Calculated properties

When the (110) surface of TaNbC2 (P4/mmm) (8.9 Å film) is calculated with DFT-PBEsol (remark: doubtful), the density of states within about 0.2 eV of the Fermi level is 0.421 states/eV per atom.

When Ge3Si3N8 (Imm2) is calculated with PET-MAD-S 1.6 (machine-learned potential), the formation energy is -0.58 eV per atom.

We ran WC on cinnabar-type cadmium telluride(10$\bar{1}$0) surface (13.3 Å film) and found that its electron affinity is 3.61 eV. Experiment gives CdTe (cubic, F-43m) an electron affinity of 4.28 eV.

We ran PW91 on a (111)-oriented film of Ir$_2$P (diiridium phosphide) (about 10 Å thick, with Ni for the outermost Ir) and found that its density of states within about 0.2 eV of the Fermi level is 0.411 states/eV per atom.

When trigonal PtTe$_2$ (platinum ditelluride) (#164) is calculated with PBE+D3(BJ), the lattice constant a is 4.051 Å and the lattice constant c is 5.079 Å. As measured, it has a = 4.025, c = 5.224 Å (trigonal 1T (CdI2 type), single crystal, X-ray diffraction).

We ran optB86b-vdW on the (0 1 0) surface of orthorhombic Ta$_2$O$_5$ (tantala) (#59) (13.1 Å film) and found that its electron affinity is 4.79 eV. Measurements on Ta2O5 (phase not stated) find an electron affinity of 3.3 eV.

When the (110) surface of zinc-blende BP (F-43m) (14.4 Å film) is calculated with DFT-PBE, the calculated smallest direct gap is 1.356 eV. In experiments on BP (F-43m), the smallest direct gap is 4.25 eV (film, photo- and electroreflectance).

When an isolated sheet of monoclinic ordered Mo$_{0.5}$W$_{0.5}$S$_2$ (#8) (1 layer) is calculated with DFT (LDA), the calculated smallest direct gap is 1.778 eV. In the lab, bulk Mo0.5W0.5S2 (alloy, P63/mmc) shows a smallest direct gap of 1.86 eV (300 K, A exciton transition energy, exciton binding not added).

When a sheet of BN (P-6m2) (3 layers) is calculated with rev-vdW-DF2, the mean distance to the nearest neighbour is 1.450 Å, the height between the outermost atoms is 6.569 Å and the mean spacing of the layers is 3.284 Å.

When the (100) surface of D022 TaAl3 (I4/mmm) (5.8 Å film) is calculated with PET-OMat-S (machine-learned potential), the surface energy is 1.97 J/m².

When the (11-20) surface of NiAs-type PtSb (P63/mmc) (6.3 Å film) is calculated with SevenNet-0 (machine-learned potential), the surface energy is 0.66 J/m².

We ran MACE-MPA-0 (machine-learned potential) on tetragonal ordered Mg$_{0.75}$Zn$_{0.25}$O(1 0 0) surface (#139) (6.4 Å film) and found that its surface energy is 0.78 J/m².

When an isolated sheet of monoclinic PtSnS$_4$ (#12) (3 layers) is calculated with MS2, the ionization energy is 6.27 eV.

We ran DFT-PBEsol on monoclinic Ru$_5$Ni$_3$Ge$_2$Si$_2$ (#6) and found that its formation energy is -0.32 eV per atom.

When rhombohedral SnGeSeTe(11$\bar{2}$0) surface (#160) (4.2 Å film) is calculated with DFT-PBEsol, the electron affinity is 3.93 eV.

When monoclinic TiZrGe$_2$Si$_2$(1 0 0) surface (#5) (4.4 Å film) is calculated with rSCAN, the work function is 4.14 eV.

We ran DFT-PBEsol on a neutral O vacancy (site 5 of 9) in monoclinic SnTi$_2$Pb$_3$O$_9$ (#6) (30-atom cell, from the pure elements) and found that its formation energy is 4.95 eV.

We ran DFT-PBE on orthorhombic IrMn$_2$Mg(1 0 0) surface (#40) (6.7 Å film) (remark: not the ground state) and found that its magnetic moment is 2.05 μB per atom.

We ran MACE-MPA-0 (machine-learned potential) on C at the N position (next to 1 Hf, 1 Ti and 4 Zr) in monoclinic Ti$_2$Zr$_2$HfN$_5$ (#8) (1 in 15) and found that its substitution energy is 1.35 eV.

When orthorhombic GaSc$_2$N$_3$(0 1 0) surface (#71) (4.5 Å film) is calculated with DFT-PBE, the electron affinity is 2.68 eV.

We ran DFT-PBE on Zn at the In position in trigonal Al$_3$GaIn$_2$N$_6$ (#157) (1 in 6) and found that its substitution energy is 0.90 eV.

When alpha-lanthanum sesquisulfide(0 1 0) surface (6.1 Å film) is calculated with DFT (LDA), the electron affinity is 3.47 eV.

We ran PET-OMat-S (machine-learned potential) on rhombohedral CdLi$_2$SiGe$_2$ (#160) (remark: without LO-TO splitting) and found that its highest zone-center phonon is 341 cm⁻¹.

We ran PET-OMat-S (machine-learned potential) on monoclinic AlGaAsSb (#8) and found that its shear modulus (Hill average) is 33.08 GPa and its Young's modulus (Hill average) is 82.32 GPa.